Simulation summary

| crystal | space group | theory | remark | average volume per atom [A^3/atom] | experimental value |
|---|---|---|---|---|---|
| PtCo2NiIrAl5 | Cm | DFT-PBEsol | - | 12.5 | - |
| LaNiAs₂ | #129 | DFT-PBEsol | - | 19.7 | - |
| MnCdAl₄O₈ | #216 | SCAN | - | 10.1 | - |
| Pt₄AuZn₃ | #69 | DFT-r2SCAN | - | 14.8 | - |
| Na₈Mo₂N₄SO₃ | #1 | DFT-HSE06 | - | 16.3 | - |
| Cs₂Ba₂AsSb | #99 | PET-OMat-S (machine-learned potential) | - | 50.7 | - |
| Hf₂Nb₂Zn | #139 | DFT-PBEsol | - | 18.2 | - |
| MgCu2-type LaCo₂ | - | DFT-PBEsol | - | 15.1 | - |
| Zr4CoGa | P4/mcc | DFT-r2SCAN | - | 19.5 | - |
| Rb₂PbO₃ | #62 | MACE-MPA-0+D3(BJ) (machine-learned potential) | - | 20.4 | volume = 20.16 Å³/atom (diffraction) |
| YCuSb₂ | #129 | DFT-r2SCAN | - | 22.9 | - |
| Y8Au4MgInGa2 | P2/m | PET-MAD-S 1.6 (machine-learned potential) | - | 23.8 | - |
| SnGe4S2Se3 | R3m | MACE-MPA-0 (machine-learned potential) | - | 23.5 | - |
| Y₅Ge₄ | #12 | DFT-PBEsol | - | 23.0 | Y5Ge4 (Pnma): volume = 24.04 Å³/atom (298 K, diffraction) |
| MgCd₃Te₄ | #215 | DFT-r2SCAN | - | 34.9 | - |
| FrVTe₂ | #15 | DFT-PBEsol | - | 38.6 | - |
| Zr8CuNiGa2 | P422 | DFT-r2SCAN | - | 19.6 | - |
| Rh₄Cu₂Ag₃ | #71 | DFT-PBEsol | - | 14.1 | - |
| NbWRh₂Ni₄ | #65 | DFT-r2SCAN | - | 12.7 | - |
| Al4Sb3P | Imma | DFT-r2SCAN | - | 28.3 | - |
| V₃WCo₄Ge₄ | #6 | r²SCAN+rVV10 | - | 12.6 | - |
| MoPt₅ | #189 | MEAM (force field) | - | 14.9 | - |
| Nb₃In | #223 | PET-MAD-S 1.6 (machine-learned potential) | - | 18.8 | volume = 18.64 Å³/atom (diffraction) |
| RhAl₂ | #225 | DFT-PBEsol | - | 16.4 | - |
| Sc₄Rh₈Zn₂InGe | #12 | DFT-r2SCAN | - | 15.2 | - |
| YPtP | #187 | DFT-PBEsol | - | 18.5 | - |
| Sc₂PN | #123 | r²SCAN-L | - | 15.2 | - |
| Fe2Ni3Al3 | Amm2 | DFT (LDA) | doubtful | 11.0 | - |
| Cs₂CoSe₂F | #164 | DFT-HSE06 | - | 24.4 | - |
| BaPbFeNbO6 | F-43m | DFT-PBEsol | - | 12.9 | - |
| Pd₆Ga₆Al₂Cd | #148 | DFT-PBEsol | - | 16.3 | - |
| Rb₂MgCl₂Br₂ | #139 | optPBE-vdW | - | 31.2 | - |